Calculated properties

monoclinic BaMn2Bi2 (P2_1/m, #11) by SevenNet-l3i5 (machine-learned potential) (remark: not the ground state; doubtful: it relaxed to a cell whose proportions differ from the given one's by over 8%) -> mean atomic volume 29 Å³ per atom
monoclinic Sn3GeSSe7 (Cm, #8) by PET-MAD-S 1.6+D3(BJ) (machine-learned potential) -> mean atomic volume 25 Å³ per atom
tetragonal HfVTa2Ge2 (I4mm, #107) by PET-MAD-S 1.6 (machine-learned potential) -> mean atomic volume 17 Å³ per atom
WC-type vanadium nitride (P-6m2, #187) by DFT (PBEsol) -> mean atomic volume 8 Å³ per atom [observed: VN (Fm-3m): volume 8.79 Å³/atom (diffraction)]
monoclinic Co8Pt3 (C2/m, #12) by DFT (PBEsol) -> mean atomic volume 12 Å³ per atom
Zn3Al5 (R-3m) by WC -> mean atomic volume 16 Å³ per atom
orthorhombic CoGa2 (Fddd, #70) by MACE-MPA-0 (machine-learned potential) -> mean atomic volume 14 Å³ per atom
orthorhombic TaRuSi (Pnma, #62) by DFT (PBEsol) -> mean atomic volume 14 Å³ per atom
orthorhombic Pt4NiGa (Cmmm, #65) by DFT (PBEsol) -> mean atomic volume 14 Å³ per atom
monoclinic Sn4SeS3C4N4F4 (Pm, #6) by rev-vdW-DF2 -> mean atomic volume 20 Å³ per atom
tetragonal V2RuSi2 (P4/mbm, #127) by DFT (PBEsol) -> mean atomic volume 13 Å³ per atom
tetragonal Ag2ClBr (I-42d, #122) by GFN1-xTB (tight binding) -> mean atomic volume 30 Å³ per atom
tetragonal Rb2MnF5 (P4/mmm, #123) by TM (remark: not the ground state) -> mean atomic volume 18 Å³ per atom
orthorhombic Mg2TiCuZn2CdSi2 (Amm2, #38) by r2SCAN meta-GGA -> mean atomic volume 16 Å³ per atom
cubic Ca6VO8 (Fm-3m, #225) by PET-OMat-S (machine-learned potential) -> mean atomic volume 14 Å³ per atom
BaSiTe3 (P-1) by r2SCAN meta-GGA -> mean atomic volume 38 Å³ per atom